C10H8BiCl3N2 (P-1): calculated and measured properties

Volume. Calculations give 12.97 Å³/atom with r2SCAN+rVV10. Measurements give 13.24 Å³/atom (100 K, diffraction).